Calculated properties

1. HfCr2TiN2 [Pm, #6], strained +1.5% in shear between [100] and [010]: GGA-PBEsol average nearest-neighbour interatomic distance 1.997 Å, minimum first-shell coordination distance d_min of Cr 1.942 Å, maximum first-shell bond length around chromium 1.982 Å
2. TiCuPtAl [F-43m, #216]: SevenNet-0 (machine-learned potential) (remark: doubtful: it relaxed to a cell whose proportions differ from the given one's by over 8%; without LO-TO splitting) highest-frequency Γ mode without LO–TO splitting 291 cm-1
3. C8H10P2 [P21/c, #14], pressurized to 2 GPa: rVV10 CBM effective mass 1.57 m0
4. RbKCo4Te4 [C2/m], spins ferromagnetic: GGA-PBEsol volume 23.1 A^3/atom
5. C28H14Cl2N4 [P-1, #2]: r²SCAN+D3(BJ) calculated bandgap 0.15 eV
6. ScPd2Co [P4/mmm, #123]: GGA-PBEsol lowest q = 0 optical phonon frequency ν_opt (minus sign if imaginary) 132.2 cm-1
7. SbAs3Se2Te4 [Pm, #6]: rev-vdW-DF2 energy at which optical absorption first reaches 10 per micrometre 0.790 eV, reflectance at 589 nm 75.61 %, n(589 nm) 4.311, n(193 nm) 1.217, extinction coefficient k at 193 nm 1.131
8. HfCo4Zn2Ge [P4/mmm, #123]: r²SCAN incompressibility 193 GPa
9. Ti2MoS2Se4 [P3m1, #156], lattice fixed to that of Nb2MoS2Se4: HSE calculated min. direct gap 1.271 eV
10. Mg4Hg2SeTe5 [Cm, #8]: MACE-MPA-0 (machine-learned potential) lowest q = 0 optical phonon frequency ν_opt (minus sign if imaginary) 24.49 cm-1
11. Na2Li2MgZnTe4 [Cm, #8]: BLYP m_h* (harmonic average over directions) 0.549 m0
12. CFN [Pmmn, #59]: PBEsol+D3(BJ)-ATM (remark: doubtful: it relaxed to a cell whose proportions differ from the given one's by over 8%) E_f -0.05 eV per atom
13. Mo2ReS4Se2 [P3m1, #156]: r²SCAN+D3(BJ) density of electronic states g(E) within roughly 0.2 eV on either side of the Fermi level 0.296 states/eV per atom
14. ordered Ta1.5Nb0.5Ru [P1, #1]: HSE (remark: doubtful: the cells may differ in a second way, such as a distortion that only some of them made, so their differences needn't come from the stated change) density of electronic states g(E) within roughly 0.4 eV on either side of the Fermi level 0.545 states/eV per atom
15. kagome iron germanide: HSE elastic stiffness c13 21.38 GPa, elastic stiffness c33 207.0 GPa, elastic stiffness c44 39.27 GPa, largest atomic spin magnetic moment 2.916 μ_B, polycrystalline Poisson's ratio ν (Hill average) 0.222, longitudinal sound speed in the polycrystalline material 4.985 km s⁻¹; vs expt.: ordered moment 1.5 μB (B35-type hexagonal kagome (CoSn type), single crystal, for Fe, neutron scattering)
16. Ba2AlTaO6 [Fm-3m]: GGA-PBEsol E_f -3.16 eV per atom
17. CoAl2 [I4/mmm]: r²SCAN (remark: doubtful: a missing or small moment may come from starting with too little spin, or none) density of electronic states g(E) within roughly 0.2 eV on either side of the Fermi level 0.517 states/eV per atom, Fermi velocity averaged over the Fermi surface 3.015 10⁵ m/s
18. Pb2Zr3O8 [C2/m, #12]: GGA-PBEsol m_h* (harmonic average over directions) 0.786 m0
19. UIr2 [Fd-3m, #227]: GGA-PBEsol E_f -0.47 eV per atom
20. Mg2Pb3Se3S2 [Imm2, #44], uniaxial strain ε = +1.5% along [100]: r²SCAN m_h* (harmonic average over directions) 0.300 m0, elastic strain energy 1.335 meV/atom, uniaxial stress (+ tensile, − compressive) 1.161 GPa
21. NbWMoSe6 [P3m1, #156], lattice fixed to that of NbWMoS6: r²SCAN+rVV10 density of electronic states g(E) within roughly 0.2 eV on either side of the Fermi level 0.292 states/eV per atom, arithmetic mean of the Voigt and Reuss shear moduli 59.47 GPa, VRH Young's modulus 150.2 GPa, elastic stiffness c11 254.3 GPa, elastic stiffness c12 78.33 GPa, elastic stiffness c13 51.31 GPa
22. In2O3 [Pbcn], +2.4% shear strain between [001] and [010]: HSE06@PBE calculated bandgap 2.40 eV; vs expt.: unstrained In2O3 (Ia-3): optical gap 3.7 eV
23. Nb2SbO7F [Cmmm]: r²SCAN CBM effective mass 0.35 m0
24. cyanogen [Pbca, #61], pressurized to 0.5 GPa: HSE06+D3 calculated min. direct gap 6.141 eV